We ran HISS on the (010) surface of Cd3ZnS3Te (space group Cm) (10.3 Å film) and found that its theoretical Eg (direct) is 2.850 eV.

We ran HSE06 on a Ga substitutional on Si in Rh2CuSi (space group P4/mmm) (site fraction 1/8) and found that its near-Fermi-level density of states (DOS, window half-width ≈ 0.4 eV) is 0.310 states/eV per atom.

We ran HSEsol on SrIr2Zn (space group R-3m) and found that its near-Fermi-level density of states (DOS, window half-width ≈ 0.4 eV) is 0.484 states/eV per atom.

We ran r²SCAN on BaCu2P2 (space group P4/nmm) and found that its theoretical VBM–CBM gap is 0.00 eV.

When WO2 (space group Fm-3m) is calculated with PBEsol, the V/N is 9.7 A^3/atom. Measurements on WO2 (P21/c) find a volume of 11.09 Å³/atom (diffraction).

We ran v2-sregTM on a (100)-oriented surface of BaCo2Si2 (space group I4/mmm) (film thickness 7.8 Å) and found that its work function Φ is 2.78 eV.

When Pb substituting for Pt in CaPt2O4 (space group P42/mmc) (1 in 8) is calculated with PBEsol, the near-Fermi-level density of states (DOS, window half-width ≈ 0.4 eV) is 0.634 states/eV per atom.

We ran r²SCAN on Ga substituting for Si in Cu2ZnSiS4 (space group Pc) (1 in 4) and found that its unit-cell edge length a is 6.136 Å, its lattice constant b is 6.388 Å, its unit cell dimension c is 9.610 Å, its doped-site bond distance d_avg, averaged over the 4 nearest neighbours is 2.271 Å and its ΔV/V (per-atom volumes) is 0.992 %.

When a (11-20)-oriented surface of Cs3K2AuAs2 (space group R-3m) (film thickness 11.9 Å) is calculated with HSE06, the theoretical Eg (direct) is 0.734 eV.

We ran EV93 on Au8CuGe2 (space group C2/m) and found that its near-Fermi-level density of states (DOS, window half-width ≈ 0.4 eV) is 0.299 states/eV per atom.

We ran HISS on Ta8CuN9 (space group R3m) (near pair) and found that its near-Fermi-level density of states (DOS, window half-width ≈ 0.4 eV) is 0.187 states/eV per atom.

When Ti5Al2N3 (space group R-3m) is calculated with LDA, the near-Fermi-level density of states (DOS, window half-width ≈ 0.4 eV) is 0.461 states/eV per atom.

We ran TASK on a Mo substitutional on Sn in copper zinc tin selenide (space group I-42m) (site fraction 1/5) and found that its total magnetic moment per cell is 2 μ_B and its highest spin moment of any atom is 1.949 μ_B.

When a neutral B interstitial in La2Au7Al3 (space group P2/m) (24-atom supercell) is calculated with mBEEF, the near-Fermi-level density of states (DOS, window half-width ≈ 0.4 eV) is 0.394 states/eV per atom.

When an ultrathin sheet of CaBi2O4 (space group R-3m) (1L) is calculated with sX-LDA, the CBM depth below vacuum is 1.57 eV.

When BaSr3Ir2O8 (space group Amm2) is calculated with r²SCAN, the theoretical VBM–CBM gap is 0.00 eV.

When LuAg4 (space group C2/m) is calculated with HISS, the near-Fermi-level density of states (DOS, window half-width ≈ 0.4 eV) is 0.245 states/eV per atom.

When a neutral Au interstitial in Pd11Au4In9 (space group Cmmm) (48-atom cell) is calculated with r²SCAN, the near-Fermi-level density of states (DOS, window half-width ≈ 0.4 eV) is 0.320 states/eV per atom.

We ran r²SCAN on a neutral Ti-on-Fe antisite in ordered TiFeRhGa0.5Al0.5 (space group P-4m2) (32-atom supercell) (remark: doubtful: the moment doesn't fit the electron count, so bands are partly filled on this k-mesh) and found that its total magnetic moment per cell is 2.222 μ_B and its highest spin moment of any atom is 1.234 μ_B.

When a (010)-oriented surface of Co2PtNi4 (space group Imm2) (film thickness 8.7 Å) is calculated with PBEsol, the total magnetic moment per atom is 0.96 μB per atom.

We ran MACE-MPA-0 (machine-learned potential) on a (110)-oriented surface of Fe2Al (space group I41/amd) (film thickness 6.3 Å) and found that its surface energy σ is 2.17 J/m^2.

We ran PBEsol on a (11-20)-oriented surface of Sr2TeBr2 (space group P-3m1) (film thickness 4.7 Å) and found that its theoretical VBM–CBM gap is 2.42 eV.

We ran r2SCAN+D3(BJ) on a neutral O vacancy (site 3 of 3) in Y2ZrO5 (space group C2/c) (32-atom cell, from the pure elements) and found that its E_form is 7.22 eV.

When the (100) surface of Ca2MgSbBi (space group Cmc21) (9.4 Å film) is calculated with r²SCAN, the surface energy σ is 0.82 J/m^2.

When Ta5Mo (space group Cmmm) is calculated with r2SCAN+rVV10+SOC, the near-Fermi-level density of states (DOS, window half-width ≈ 0.2 eV) is 1.051 states/eV per atom.

When the (10-10) surface of Pd6Ge2S (space group P-62m) (17.9 Å film) is calculated with HSE12s, the theoretical VBM–CBM gap is 0.00 eV.

We ran DD-r2SCANH on a neutral Cl-site vacancy (5-fold site) in Cs2InCl5 (space group I4mm) (32-atom supercell) and found that its theoretical HOMO-LUMO gap is 3.507 eV, its total magnetic moment per cell is 1 μ_B and its highest spin moment of any atom is 0.364 μ_B.

When MgCd2STe2 (space group Immm) is calculated with LDA, the near-Fermi-level density of states (DOS, window half-width ≈ 0.4 eV) is 0.260 states/eV per atom.

We ran optPBE-vdW on the (110) surface of NiAu4Cu5 (space group P4/mmm) (6.2 Å film) and found that its near-Fermi-level density of states (DOS, window half-width ≈ 0.2 eV) is 0.516 states/eV per atom.

We ran HSE06 on NbRhAs2 (space group Pnma) and found that its near-Fermi-level density of states (DOS, window half-width ≈ 0.4 eV) is 0.352 states/eV per atom.

When Pd substituting for Mo in Mo2Ga2C (space group P63/mmc) (1 in 16) is calculated with r2SCAN+SOC, the near-Fermi-level density of states (DOS, window half-width ≈ 0.4 eV) is 0.358 states/eV per atom.

When a Ti substitutional on Ta in theta-tantalum mononitride (space group P-6m2) (site fraction 1/18) is calculated with PBEsol, the ΔE_sub is -0.59 eV.